First-principles data

When ZrN (zirconium nitride) [#160] is calculated with r2SCAN+SOC, the computed band gap E_g is 0.00 eV. Experiment gives ZrN (NaCl type, Fm-3m) a band gap of 0 eV (a metal, no gap).
When V4Nb [R-3m] is calculated with WC, the computed band gap E_g is 0.00 eV.
We ran AM05 on Rh3SrZn2 [#191] and found that its computed band gap E_g is 0.00 eV.
We ran AM05 on AlPt3Sc2 [#166] and found that its computed band gap E_g is 0.00 eV.
We ran HSE06 on AgCuK2Te2 [#187] and found that its computed band gap E_g is 1.36 eV.
When Al2SeSn [#122] (ε_biax = +3% in the (110) plane) is calculated with vdW-DF2 (remark: doubtful: the gap is so narrow that the bands may be crossed or inverted), the computed band gap E_g is 0.07 eV.
We ran r²SCAN on B2LaRuZn [#119] and found that its computed band gap E_g is 0.00 eV.
We ran HSE12s on VTaGe4 [C2/m] (at 20 GPa) and found that its computed band gap E_g is 0.00 eV.
We ran EV93 on Cs2HgPo2 [#12] (uniaxial [001] strain of +1.5%) and found that its computed band gap E_g is 1.15 eV.
We ran r2SCAN+D3(BJ) on CaIn2TiO6 [R3] (at 6 GPa) and found that its computed band gap E_g is 3.55 eV.
When Zn3CdAs8 [P-3m1] is calculated with HSE06, the computed band gap E_g is 0.00 eV.
We ran PBEsol+DMFT on AlGaNiRu [#47] and found that its computed band gap E_g is 0.00 eV.
We ran PBEsol on CdIr7 [#225] (using the Ir7In cell parameters) and found that its computed band gap E_g is 0.00 eV.
When PbSSeSr [#123] is calculated with PBEsol, the computed band gap E_g is 0.78 eV.
We ran OFR2 on MoPdZr2 [#225] and found that its computed band gap E_g is 0.00 eV.
We ran r²SCAN on Si5Sn [#44] (uniaxial [001] strain of -4.5%) (remark: doubtful: the gap is so narrow that the bands may be crossed or inverted) and found that its computed band gap E_g is 0.11 eV.
When Si2WZr [#11] is calculated with HSE12s, the computed band gap E_g is 0.00 eV.
When F6In2MgZn [#225] is calculated with GW (G0W0 from r2SCAN), the computed band gap E_g is 4.89 eV.
We ran r²SCAN on BaCoO6Si [#149] (using the BaIrSiO6 cell parameters) and found that its computed band gap E_g is 0.00 eV.
We ran HSE06 on InNaSe2 [#164] (under biaxial strain of -3% in the (0001) plane, other dimensions fixed) and found that its computed band gap E_g is 2.07 eV.
When Mo2SSe7W2 [#156] is calculated with HSE06, the computed band gap E_g is 0.94 eV.
When AsCl2Br [P1] (at 4 GPa) is calculated with HSE06+D3, the computed band gap E_g is 2.66 eV.
When BaN3Ti2 [#71] is calculated with TM, the computed band gap E_g is 0.00 eV.
We ran HSE06 on BiGaInN [#6] and found that its computed band gap E_g is 0.00 eV.
We ran HSE06 on CuIn2LiTe4 [#121] and found that its computed band gap E_g is 1.19 eV.
We ran OFR2 on AlMgYZn2 [#119] (using the MgYZn2In cell parameters) and found that its computed band gap E_g is 0.00 eV.
We ran optB88-vdW on HfZrSb [C2/c] and found that its computed band gap E_g is 0.00 eV.
When L12 Fe3Pt [#221] (ε_biax = +3% in the (111) plane) is calculated with r²SCAN, the computed band gap E_g is 0.00 eV.
When C2GaV4Zn [#187] (using the MgV4GaC2 cell parameters) is calculated with HSE06, the computed band gap E_g is 0.00 eV.
We ran HSE06 on Ti2GeC [R3m] and found that its computed band gap E_g is 0.00 eV. In experiments on Ti2GeC (P63/mmc), the band gap is 0 eV (a metal, no gap).
When BrFOSn2 [#67] (+3.6% shear deformation between [010] and [001]) is calculated with r²SCAN, the computed band gap E_g is 2.02 eV.
We ran r2SCAN+rVV10 on Al3Ga3S3Se2Te [#157] and found that its computed band gap E_g is 1.60 eV.